{"formula": "Sc2TiN3", "sg": "P-3m1, no. 164", "case": "in the Sc2HfN3 lattice", "xc": "HISS", "calculated band gap [eV]": 0.0}
{"formula": "gallium(III) sulfide", "sg": "Imm2, no. 44", "xc": "evGW0@r2SCAN", "calculated band gap [eV]": 3.2, "lab value": "Ga2S3 (monoclinic, Cc): band gap 3.05 eV (single crystal, 300 K, thermoreflectance)"}
{"formula": "SnGeSb2Se5", "sg": "R3m", "xc": "rVV10", "shear modulus (Hill average) [GPa]": 12.99, "Young's modulus (Hill average) [GPa]": 34.71, "elastic constant C11 [GPa]": 67.46, "elastic constant C12 [GPa]": 30.74, "elastic constant C13 [GPa]": 23.08, "elastic constant C33 [GPa]": 41.86}
{"formula": "B7NAs6", "sg": "R3, no. 146", "xc": "HSE06", "calculated smallest direct gap [eV]": 3.239}
{"formula": "Cu2SnCl6", "sg": "R3, no. 146", "case": "+1.5% isotropic strain within the (0001) plane", "xc": "HSE06+D3(BJ)", "lowest optical phonon at the zone centre (negative if imaginary) [cm⁻¹]": 62.86}
{"formula": "vanadium dioxide(R)", "xc": "PBEsol", "density of states within about 0.4 eV of the Fermi level [states/eV per atom]": 0.546, "spin polarisation near the Fermi level [%]": 68.42, "largest spin moment on one atom [μB]": 0.860}
{"formula": "barium zincate", "sg": "P3121, no. 152", "case": "uniaxially strained by -3% along [1-100]", "xc": "PET-MAD-S 1.6 (machine-learned potential)", "volume [Å³ per atom]": 17, "lab value": "unstrained BaZnO2 (P3121): volume 17.00 Å³/atom (diffraction)"}
{"formula": "MgLuYAl", "sg": "F-43m, no. 216", "case": "in the MgLaYAl lattice", "xc": "PBEsol", "density of states within about 0.2 eV of the Fermi level [states/eV per atom]": 0.630, "mean Fermi velocity [10⁵ m/s]": 3.975}
{"formula": "CsNaPdH2", "sg": "I4mm, no. 107", "case": "-0.75% isotropic strain within the (001) plane", "xc": "MACE-MPA-0 (machine-learned potential)", "energy relative to the unstrained cell [meV/atom]": 0.251, "mean in-plane stress, positive in tension [GPa]": -0.241}
{"formula": "Zr2MoAu", "sg": "Fm-3m, no. 225", "xc": "MACE-MPA-0 (machine-learned potential)", "longitudinal speed of sound in a polycrystal [km/s]": 4.770, "transverse speed of sound in a polycrystal [km/s]": 2.246, "elastic Debye temperature [K]": 282.5}
{"formula": "CdMg3Se4", "sg": "R-3m", "xc": "PET-OMAD-S (machine-learned potential)", "volume [Å³ per atom]": 21}
{"formula": "NiAu2", "sg": "I4/mmm, no. 139", "xc": "LDA (VWN)", "remark": "doubtful: the average over energy may be far from the value at the Fermi level itself, and can even change the other way", "density of states within about 0.2 eV of the Fermi level [states/eV per atom]": 0.904, "mean Fermi velocity [10⁵ m/s]": 3.405}
{"formula": "IrPt2", "sg": "P-3m1", "xc": "PBEsol", "resistivity at 300 K [μΩ cm]": 10}
{"formula": "Ba3SiS4O", "sg": "R3m, no. 160", "xc": "HSE06", "calculated smallest direct gap [eV]": 3.918}
{"formula": "La2S3", "sg": "C2/m", "xc": "vdW-DF-cx", "calculated smallest direct gap [eV]": 2.111, "lab value": "La2S3 (γ, Th3P4-defect structure, I-43d): optical gap 2.8 eV"}
{"formula": "ordered Ba0.5Sr0.5Ni2", "sg": "Immm, no. 71", "xc": "MACE-MPA-0 (machine-learned potential)", "volume [Å³ per atom]": 22}
{"formula": "Be5Ti", "sg": "P6/mmm, no. 191", "xc": "r2SCAN", "formation energy [eV per atom]": -0.2}
{"formula": "tetradymite Bi2Te2S", "xc": "r2SCAN+rVV10", "remark": "without LO-TO splitting", "highest zone-center phonon frequency [cm⁻¹]": 203}
{"formula": "TiMoCu2", "sg": "Imm2, no. 44", "xc": "r2SCAN+D3(BJ)-ATM", "formation energy [eV per atom]": 0.2}
{"formula": "CeSnO4", "sg": "P4/nmm, no. 129", "case": "superlattice with a 2 + 2 repeat", "xc": "LAK", "mean electron effective mass [electron masses]": 0.35}
{"formula": "Ti4CuAl5", "sg": "P-6m2", "xc": "HSE06", "remark": "without LO-TO splitting", "highest zone-center phonon frequency [cm⁻¹]": 345}
{"formula": "GaBAs2", "sg": "R3m, no. 160", "case": "+1% isotropic strain within the (10-10) plane", "xc": "PET-OMat-S (machine-learned potential)", "energy relative to the unstrained cell [meV/atom]": 2.108, "mean in-plane stress, positive in tension [GPa]": 1.811}
{"formula": "CuGa3P2Se2", "sg": "P-4m2, no. 115", "xc": "SG4", "volume [Å³ per atom]": 21}
{"formula": "epsilon1-copper germanide", "sg": "Pmmn, no. 59", "case": "uniaxially strained by -1% along [001]", "xc": "r2SCAN", "volume [Å³ per atom]": 12}
{"formula": "SrIn5", "sg": "P6/mmm, no. 191", "case": "under +3.38% shear between [11-20] and [0001]", "xc": "HSE06", "remark": "without LO-TO splitting", "highest zone-center phonon frequency [cm⁻¹]": 127}
{"formula": "Mo2RhAg", "sg": "Pmmm, no. 47", "xc": "LDA", "density of states within about 0.2 eV of the Fermi level [states/eV per atom]": 0.807, "mean Fermi velocity [10⁵ m/s]": 3.873}
{"formula": "SrCuGe3", "sg": "I4mm, no. 107", "xc": "PBEsol", "volume [Å³ per atom]": 20}
{"formula": "MgV2O6", "sg": "C2/m", "case": "at 16 GPa", "xc": "PET-MAD-S 1.6 (machine-learned potential)", "volume [Å³ per atom]": 10, "lab value": "MgV2O6 (C2/m) at ambient pressure: volume 11.28 Å³/atom (diffraction)"}
{"formula": "B19 TiAu", "sg": "Pmma, no. 51", "case": "+1.5% biaxial strain parallel to (001), zero out-of-plane strain", "xc": "r2SCAN", "net magnetic moment [μB per atom]": 0.6}
{"formula": "ZrPdCu4", "sg": "F-43m, no. 216", "xc": "PET-OMat-S (machine-learned potential)", "longitudinal speed of sound in a polycrystal [km/s]": 4.801, "transverse speed of sound in a polycrystal [km/s]": 2.409, "elastic Debye temperature [K]": 335.6}
{"formula": "Pt3Ag5", "sg": "R-3m, no. 166", "xc": "r2SCAN", "formation energy [eV per atom]": 0.0}
{"formula": "Ti2Mo2Se5Te3", "sg": "P3m1, no. 156", "case": "+1% isotropic strain within the (0001) plane", "xc": "r2SCAN+rVV10", "remark": "without LO-TO splitting", "highest zone-center phonon frequency [cm⁻¹]": 330}